{"compound": "GeBiInTe4", "space_group": "R3m, rhombohedral", "system": "freestanding sheet, 2 layers thick", "method": "HSE06", "theoretical band gap [eV]": 0.61}
{"compound": "rhombohedral germanium(II) selenide", "system": "freestanding sheet, 2 layers thick", "lab value": "GeSe (Pnma): electron affinity 4.27 eV (ionisation energy less the band gap)", "method": "PBE", "remark": "doubtful", "electron affinity [eV]": 4.53}
{"compound": "ordered PtGe0.125Si0.875", "space_group": "Pm, monoclinic", "system": "substitutional arsenic impurity at the silicon site (site 2 of 7), 14.3% As-doped", "method": "r2SCAN", "density of states within about 0.4 eV of the Fermi level [states/eV per atom]": 0.262}
{"compound": "Cd3SSe2", "space_group": "Imm2", "system": "(100) surface, 8.6 Å film", "method": "HSE06@PBE", "theoretical band gap [eV]": 2.26}
{"compound": "NiLaSi", "space_group": "I41md, tetragonal", "lab value": "a = 4.178, c = 14.066 Å (powder XRD)", "method": "LDA", "lattice constant a [Å]": 4.113, "lattice constant c [Å]": 13.63, "density [g/cm³]": 6.500, "mean distance to the nearest neighbour [Å]": 2.541, "shortest distance between two atoms [Å]": 2.314}
{"compound": "Mg2HgSeTe2", "space_group": "Imm2, orthorhombic", "system": "(100)-oriented surface, 9.0 Å slab", "method": "HSE06@PBE", "electron affinity [eV]": 3.67}
{"compound": "Al6Co", "space_group": "Immm, orthorhombic", "system": "(010)-oriented surface, 3.8 Å slab", "method": "PBE", "density of states within about 0.2 eV of the Fermi level [states/eV per atom]": 0.491}
{"compound": "Ti2ZrPb3O9", "space_group": "P4mm, tetragonal", "system": "neutral vacancy on the oxygen sublattice (site 2 of 6), pure-element reservoirs, 30-atom supercell", "method": "MACE-MPA-0+D3(BJ) (machine-learned potential)", "defect formation energy [eV]": 4.85}
{"compound": "BiInCa2Sr2", "space_group": "Pmm2, orthorhombic", "method": "PBE+SOC", "remark": "doubtful: it includes the strain energy of another functional's geometry", "energy of mixing from Ca4InBi and Sr4InBi in the P4mm structure [meV/atom]": 0.598}
{"compound": "TaSeS", "space_group": "P3m1", "method": "PBE+D3(BJ)", "volume [Å³/atom]": 19.8}
{"compound": "α-BIBO", "system": "neutral vacancy on the oxygen sublattice (site 1 of 3), 30-atom supercell", "lab value": "undoped BiB3O6 (C2): band gap 4.55 eV (single crystal)", "method": "LDA", "theoretical widest gap near the Fermi level [eV]": 2.578, "theoretical gap between filled and empty levels [eV]": 2.578}
{"compound": "ordered Hf0.5Zr0.5Si", "space_group": "P21/m, monoclinic", "system": "(010)-oriented surface, 7.6 Å slab", "method": "PET-MAD-S 1.6 (machine-learned potential)", "surface energy [J/m2]": 2.01}
{"compound": "VTl3Se4", "space_group": "I-43m, cubic", "method": "TPSS", "remark": "doubtful: it includes the strain energy of another functional's geometry", "energy of formation [eV/atom]": -0.53}
{"compound": "KSbSe2", "space_group": "P2/c, monoclinic", "method": "SCAN", "mean electron mass [m_e]": 0.39}
{"compound": "ordered InAl0.5Ga0.5O3", "space_group": "R3, rhombohedral", "method": "PBEsol", "transverse speed of sound in a polycrystal [km/s]": 3.583, "elastic Debye temperature [K]": 538.5}
{"compound": "Ag2Cu3Al5", "space_group": "C2/m", "method": "revPBE+D3(BJ)", "density of states within about 0.2 eV of the Fermi level [states/eV per atom]": 0.217}